According to PBEsol+DMFT, D019 WCo3 in P63/mmc (-1% uniaxial strain along [0001]) has a largest lasting moment of a d shell in the paramagnet of 0.224 μB, a largest instantaneous moment of a d shell of 1.460 μB and a mass enhancement of the quasiparticles of 1.503. According to DFT-r2SCAN, InB₃Sb₂As₂ in Amm2 has a volume of 19.5 Å³/atom. According to DFT-r2SCAN, Cu2CdGeSe2S2 in P1 has a formation energy of -0.46 eV/atom. According to DFT-r2SCAN, Zr₅AlC₂ in P6̄m2 has a lattice constant a of 3.304 Å, a lattice constant c of 15.32 Å, a density of 5.814 g/cm³ and a mean distance to the nearest neighbour of 2.515 Å. At the DFT-r2SCAN level, Sr₂Ag₄AlPbGe₂ in C2 shows a density of states within about 0.4 eV of the Fermi level of 0.325 states/eV per atom, a highest zone-centre vibration of the computed cell of 269.5 cm⁻¹ and an energy of mixing from SrAg2PbGe and SrAg2AlGe in the Imm2 structure of -6.523 meV/atom. At the LDA+SOC level, Mo₃Co in Pm3̄n shows a density of states within about 0.2 eV of the Fermi level of 1.303 states/eV per atom, a largest spin moment on one atom of 0.724 μB and a largest orbital moment on one atom, in size of 0.061 μB. According to DFT (LDA), CaRu₂S₄O₂ in C2 (remark: doubtful: it includes the strain energy of another functional's geometry) has a formation energy of -1.02 eV/atom. According to DFT-PBEsol, K₂SnTaO₆ in Fm3̄m has a Poisson's ratio (Hill average) of 0.262, a longitudinal speed of sound in a polycrystal of 6.882 km/s, a transverse speed of sound in a polycrystal of 3.911 km/s and an elastic Debye temperature of 548.1 K. According to DFT (LDA), B2 YZn has a density of states within about 0.2 eV of the Fermi level of 1.183 states/eV per atom and a mean Fermi velocity of 2.733 10⁵ m/s. At the PET-OMat-S (machine-learned potential) level, Mg3ZnO4 in Pmm2 (at 12 GPa) shows a volume of 10.6 Å³/atom. As measured, unstrained NbO (Pm-3m) has a volume of 12.44 Å³/atom (diffraction). According to WC, niobium monoxide in Pm3̄m (+1% [111] uniaxial strain) has a volume of 12.4 Å³/atom. At the DFT-HSE06 level, magnesium cyanamide in R3̄m (+1% [0001] uniaxial strain) shows a mean transverse strain of -0.283 %. At the DFT-r2SCAN level, HfPdZn₂ in F4̄3m shows a volume of 15.8 Å³/atom. According to DD-r²SCANH, Sr₂ScSbO₆ in I4/m (biaxial ε_∥ = +1.6%, (110) plane) has a computed smallest direct gap of 6.650 eV. According to DFT-r2SCAN, Ag₂Au₂SnPbO₄ in C2 (+1% (001) biaxial strain, out-of-plane dimension fixed) has a static dielectric constant of 14.5. According to rVV10, SnTiSe₂Te₂ in P2/m has a density of states within about 0.2 eV of the Fermi level of 0.431 states/eV per atom, a shear modulus (Hill average) of 12.23 GPa, a Young's modulus (Hill average) of 32.45 GPa and a Poisson's ratio (Hill average) of 0.327.